[r2SCAN] cubic Hg-Pb compound HgPb26 (space group Fm-3m, No. 225): total magnetic moment per atom = 0.00 μB per atom
[r2SCAN+rVV10] tetragonal Rb4SiS4 (space group P4_2/nmc, No. 137): total magnetic moment per atom = 0.00 μB per atom
[r2SCAN] Hf3Nb2Al3 (space group P63/mcm): total magnetic moment per atom = 0.00 μB per atom
[r2SCAN] monoclinic ordered Hg0.5Zn0.5O (space group C2/c, No. 15): total magnetic moment per atom = 0.00 μB per atom
[r2SCAN] orthorhombic Gd-Cd-In compound GdCdIn2 (space group Cmcm, No. 63): total magnetic moment per atom = 0.00 μB per atom
[r2SCAN+rVV10] AgSi2P3 (space group Cc): total magnetic moment per atom = 0.00 μB per atom
[r2SCAN] K4BaNb5O15 (space group C2/m): total magnetic moment per atom = 0.00 μB per atom
[HSE06] orthorhombic barium neodymium nickel oxide (BaNd2NiO5) (space group Immm, No. 71) (remark: 4f moments left out): total magnetic moment per atom = 0.00 μB per atom
[r2SCAN] δ-BiB3O6: total magnetic moment per atom = 0.00 μB per atom
[r2SCAN] tetragonal zirconium telluride (Zr3Te) (space group I-4, No. 82): total magnetic moment per atom = 0.00 μB per atom
[r2SCAN] monoclinic barium iridium oxide (BaIrO3) (space group C2/c, No. 15): total magnetic moment per atom = 0.20 μB per atom; vs observed: BaIrO3 (9-layer polytype, C2/m): saturation moment per atom = 0.006 μB (5 K, magnetisation)
[r2SCAN+rVV10] orthorhombic Zn2Cd3TeS4 (space group Imm2, No. 44): total magnetic moment per atom = 0.00 μB per atom
[r2SCAN+rVV10] tetragonal silver magnesium gallium selenide (AgMg2GaSe4) (space group I-42m, No. 121): total magnetic moment per atom = 0.00 μB per atom
[LDA] rhombohedral Ca-Zn-Al compound Ca2Zn12Al5 (space group R-3m, No. 166): total magnetic moment per atom = 0.00 μB per atom
[r2SCAN+rVV10] orthorhombic thallium palladium sulfide (Tl2Pd3S4) (space group Fmmm, No. 69): total magnetic moment per atom = 0.00 μB per atom
[r2SCAN+rVV10] monoclinic Ba5SiO4Br6 (space group C2/c, No. 15): total magnetic moment per atom = 0.00 μB per atom
[HSE06] orthorhombic gallium titanium oxide (Ga2TiO5) (space group Cmcm, No. 63): total magnetic moment per atom = 0.00 μB per atom
[PBEsol] Ag16Mg7PoO32 (space group I-4): total magnetic moment per atom = 0.00 μB per atom
[r2SCAN+rVV10] Li2C2O4 (space group P21/c): total magnetic moment per atom = 0.00 μB per atom
[r2SCAN+rVV10] cubic niobium telluride (Nb3Te) (space group Pm-3n, No. 223): total magnetic moment per atom = 0.00 μB per atom
[r2SCAN+rVV10] hexagonal nickel hafnium antimonide (Ni2HfSb) (space group P6_3/mmc, No. 194): total magnetic moment per atom = 0.00 μB per atom
[PBEsol] Sc4Sn3 (space group I-43d): total magnetic moment per atom = 0.00 μB per atom
[PBEsol] B20 NiSi (space group P2_13, No. 198): total magnetic moment per atom = 0.00 μB per atom
[r2SCAN] perovskite SnCaO3: total magnetic moment per atom = 0.00 μB per atom
[r2SCAN+rVV10] defect zinc-blende C3P4: total magnetic moment per atom = 0.00 μB per atom
[r2SCAN] trigonal PrCs3Sb2O6 (space group P-3m1, No. 164) (remark: 4f moments left out): total magnetic moment per atom = 0.00 μB per atom
[r2SCAN] trigonal magnesium ruthenium oxide (MgRu2O6) (space group P-31m, No. 162): total magnetic moment per atom = 0.00 μB per atom
[r2SCAN+rVV10] tetragonal ordered HgTe0.8S0.2 (space group I-4, No. 82): total magnetic moment per atom = 0.00 μB per atom
[rev-vdW-DF2] rhombohedral Cs-Au-Zn compound Cs2AuZn (space group R3m, No. 160): total magnetic moment per atom = 0.00 μB per atom
[r2SCAN] tetragonal Ga7AlB8F32 (space group I-42m, No. 121): total magnetic moment per atom = 0.00 μB per atom
[HSE06] rhombohedral AlCdSbS (space group R3m, No. 160): total magnetic moment per atom = 0.00 μB per atom
[r2SCAN] ScMoSi (space group Pnma): total magnetic moment per atom = 0.00 μB per atom